DFT results

We ran DFT-PBE on Ba2ZrNbO6 [P4/mmm] (+1% uniaxial strain along [100]) and found that its unit-cell parameter c is 8.343 Å, its crystal density is 6.295 g/cm3, its average nearest-neighbor distance ⟨d_NN⟩ is 2.243 Å, its smallest first-neighbour distance of oxygen is 2.036 Å, its maximum distance from O to its first-shell neighbors is 2.136 Å and its ⟨ε_⊥⟩ is -0.231 %.
We ran DFT-r2SCAN on CoRuSi4 [R-3m] (at 16 GPa) and found that its electronic DOS in a window of about ±0.4 eV centered on the Fermi energy is 0.332 states/eV per atom.
When EuGd2O3 [Imm2] (+1.5% uniaxial strain along [100]) is calculated with DFT-PBE, the magnetic moment is 0.0 μB/atom.
When a sheet of ZrNBr is calculated with TPSS, the E_vac − E_VBM is 6.3 eV.
We ran DFT-PBEsol on TiO2 [C222_1] and found that its electron band mass is 1.01 m0. In the lab, TiO2 (anatase, I41/amd) shows an electron mass of 1 m_e (smallest effective mass, slightly oxygen-deficient).
When LaAsO4 [I4_1/amd] (at 16 GPa) is calculated with HSE06+D3(BJ)-ATM, the calculated bandgap energy is 6.4 eV.
We ran DFT-r2SCAN on TaAlBa2O6 [P4/mmm] (+5.4% shear strain between [100] and [001]) and found that its average nearest-neighbor distance ⟨d_NN⟩ is 2.121 Å, its smallest first-neighbour distance of aluminum is 2.003 Å and its maximum distance from Al to its first-shell neighbors is 2.033 Å.
We ran DFT-PBEsol on Zn2MgSe3 [P3m1] and found that its static relative permittivity is 9.
We ran DFT-PBE on Mn2Ni2N [Cmmm] (at 12 GPa) and found that its magnetic moment is 1.2 μB/atom.
When SnSiC2 [P-4m2] is calculated with GW (G₀W₀@PBE), the calculated bandgap energy is 1.7 eV.
When AgNaO [I4/mmm] is calculated with DFT (LDA), the calculated minimum vertical band gap is 1.435 eV.
We ran DFT-PBE on AlGaIn2O6 [Cm] (+3% biaxial strain in the (001) plane) and found that its electron band mass is 0.21 m0.
When FeRuBi2O6 [R3] is calculated with vdW-DF-cx, the magnetic moment is 0.5 μB/atom.
We ran HSE06@PBE on hexagonal GaP (+1.5% biaxial strain in the (0001) plane) and found that its calculated bandgap energy is 1.9 eV. Experimentally, GaP (P63mc) has a band gap of 2.19 eV (nanostructure, film, 10 K, photoluminescence excitation).
When NbSi5C6 [P3m1] (+1.6% biaxial strain in the (0001) plane) is calculated with DFT-r2SCAN, the mean atomic volume is 11 A^3/atom.
We ran PET-MAD-S 1.6 (machine-learned potential) on Sr2PH [P4/mmm] and found that its mean atomic volume is 25 A^3/atom.
When TaNb4N5 [C2/m] is calculated with PET-OMat-S (machine-learned potential), the bulk modulus B is 281 GPa.
We ran SCAN on AgCl [P63mc] and found that its calculated bandgap energy is 1.5 eV. Measurements on AgCl (Fm-3m) find a band gap of 3.25 eV.
We ran MS2 on LiGaO2 [P4/mmm] (remark: doubtful: it includes the strain energy of another functional's geometry) and found that its total-energy difference E − E_Pna21 is 136.3 meV atom⁻¹.
When fcc NiH is calculated with DFT-r2SCAN (remark: doubtful), the electronic DOS in a window of about ±0.2 eV centered on the Fermi energy is 0.378 states/eV per atom.
When Li3Hf2Ir3B [R3m] is calculated with PET-OMat-S (machine-learned potential) (remark: without LO-TO splitting), the maximum zone-center phonon frequency (no LO-TO splitting) is 650 1/cm.
We ran PET-OMat-S+D3(BJ) (machine-learned potential) on Al2SiO5 [C2/c] and found that its mean atomic volume is 9 A^3/atom. Experiment gives Al2SiO5 (P-1) a volume of 9.13 Å³/atom (diffraction).
When TiHf2C2N [P3m1] is calculated with MACE-MPA-0 (machine-learned potential), the mean atomic volume is 12 A^3/atom.
When Zr3C2 [P6_3/mmc] is calculated with SCAN, the electronic DOS in a window of about ±0.2 eV centered on the Fermi energy is 0.205 states/eV per atom.